Calculated properties

crystal, space group, system, experimental value, theory, result
vacancy-ordered double perovskite Cs₂PtBr₆, -, -, optical gap 1.88 eV (powder), HSE06, theoretical energy gap 2.20 eV
OsBe₃, "Fm3̄m, no. 225", -, -, r2SCAN, net spin moment 0.00 μB per atom
PtTe₂Cl₆, "P1̄, no. 2", -, -, HSE06, theoretical minimum direct band gap 3.02 eV
K₂Ti₃F₁₀, "I4/mmm, no. 139", -, -, r2SCAN+U, mass per unit volume 3.40 g/cm3; energy relative to the most stable decomposition products 75 meV/atom
YCrVO₇, "P1, no. 1", element: Li, -, r2SCAN+U, average Li binding energy at interstitial sites 3.31 eV atom⁻¹; average Li intercalation voltage 3.31 V; ΔV/V0 on Li insertion -3.5 %; number of Li atoms inserted per formula unit 1; energy of the Li-filled structure relative to competing phases 134 meV/atom
Ti₂AuN, "P6₃/mmc, no. 194", -, -, PBEsol, net spin moment 0.00 μB per atom
double perovskite Sr₂CrRuO₆, "Fm3̄m, no. 225", transition: Curie, -, "r2SCAN linear response, mean field", TC^MFA (linear response) 831 K
Rb₃AuPb₄, "Pmmn, no. 59", species: O2, -, r2SCAN+rVV10, negative of the reaction energy for O₂ uptake 5.63 eV per molecule; first-step gravimetric O₂ capacity 3.7 %
half-Heusler HfRhSb, -, -, -, rev-vdW-DF2, net spin moment 0.00 μB per atom
Ba₃N₂(CN₂)₂, "C2/m, no. 12", -, -, r2SCANh, theoretical minimum direct band gap 1.76 eV; mass per unit volume 3.96 g/cm3
YScPt₂, "P2₁/m, no. 11", -, -, r2SCAN, mass per unit volume 10.75 g/cm3; energy relative to the most stable decomposition products 10 meV/atom; cohesive energy 6.20 eV atom⁻¹; Fermi-level density of states 0.57 per eV per atom
Lu₄Y₂MgNi₂, "Immm, no. 71", -, -, r2SCAN, mass per unit volume 7.76 g/cm3; cohesive energy 4.27 eV atom⁻¹; Fermi-level density of states 0.922 per eV per atom